First-principles data

CdSn3S4 [R-3m] by PET-MAD-S 1.6 (machine-learned potential) → bulk modulus 60 GPa
niobium monophosphide [I41md, #109] by optB88-vdW → bulk modulus 183 GPa [observed: bulk modulus = 207 GPa (synchrotron XRD in a diamond anvil cell)]
MoSeTe [P-6m2, #187] by LDA → bulk modulus 51 GPa
ordered Na0.5Li0.5S [P-3m1, #164] by MACE-MPA-0+D3(BJ) (machine-learned potential) → bulk modulus 33 GPa
NbO7Y3 [Cmmm, #65] by SevenNet-0 (machine-learned potential) → bulk modulus 150 GPa
AlAsPTl [R3m, #160] by PBEsol+D3 → bulk modulus 65 GPa
CoPt2Cu [I-4m2] by EAM (force field) → bulk modulus 220 GPa
Ag3CY [Pm-3m, #221] by LDA → bulk modulus 130 GPa
zirconium mononitride [Fm-3m, #225], lattice fixed to that of TiN by PBEsol → bulk modulus 669 GPa [observed: unstrained ZrN (cubic rocksalt, Fm-3m): bulk modulus = 249 GPa]
SnGeSi8 [R3m] by PET-OMAD-S (machine-learned potential) → bulk modulus 78 GPa
FeS [Fm-3m] by PBEsol (remark: not the ground state; doubtful) → bulk modulus 86 GPa [observed: FeS (phase not stated): bulk modulus = 73 GPa]
CdO6Si2Sn [C2/c, #15] by SevenNet-l3i5 (machine-learned potential) → bulk modulus 87 GPa
Nb3ZrC2 [Cm] by PET-OMat-S (machine-learned potential) → bulk modulus 178 GPa
B3 zinc(II) oxide by PBE+D3(BJ) → bulk modulus 136 GPa [observed: ZnO (P63mc): bulk modulus = 144 GPa]
wurtzite InP [P63mc] by vdW-DF-cx → bulk modulus 63 GPa [observed: InP (F-43m): bulk modulus = 71 GPa (from measured elastic constants)]
ordered AlTe0.5Se0.25S0.25 [P3m1, #156], lattice fixed to that of Ga4Te2SeS by PET-MAD-S 1.6+D3(BJ) (machine-learned potential) → bulk modulus 34 GPa
dilithium selenide [Fm-3m, #225] by PW91 → bulk modulus 29 GPa
Cu3Sn2V3 [P-6m2, #187] by MACE-MPA-0 (machine-learned potential) → bulk modulus 111 GPa
InLiO [C2/m, #12] by SevenNet-0 (machine-learned potential) → bulk modulus 52 GPa
I6LiNa2Sb [P4/m, #83] by SevenNet-l3i5+D3(BJ) (machine-learned potential) → bulk modulus 19 GPa
ordered PbS0.4Se0.6 [C2/m, #12] by MACE-MPA-0 (machine-learned potential) → bulk modulus 46 GPa
Co2IrTa [P4/mmm, #123] by MACE-MPA-0 (machine-learned potential) → bulk modulus 292 GPa
ordered Ga1.5Al0.5NP [P3m1, #156] by PET-OMat-S (machine-learned potential) → bulk modulus 105 GPa
HfN6Ti4Zr [P3m1, #156] by PET-OMat-S (machine-learned potential) → bulk modulus 254 GPa
FePd4Pt3 [I4/mmm, #139] by EAM (force field) → bulk modulus 255 GPa
chalcopyrite copper gallium ditelluride by PET-OMAD-S (machine-learned potential) → bulk modulus 53 GPa [observed: bulk modulus = 44 GPa (chalcopyrite)]
ordered Sn0.375Ge0.625 [P-43m, #215] by GFN1-xTB (tight binding) → bulk modulus 67 GPa
BaO9Ru3Sr2 [P4/mmm, #123] by MACE-MPA-0 (machine-learned potential) → bulk modulus 167 GPa
Ga2LuAlO6 [R3] by PBE → bulk modulus 174 GPa
O2PbSeSn [P4/mmm, #123] by SevenNet-l3i5 (machine-learned potential) → bulk modulus 81 GPa
antifluorite dimagnesium stannide [Fm-3m, #225] by r2SCAN → bulk modulus 46 GPa [observed: bulk modulus = 41 GPa]
Zn5STe4 [R3m] by Stillinger-Weber (force field) → bulk modulus 69 GPa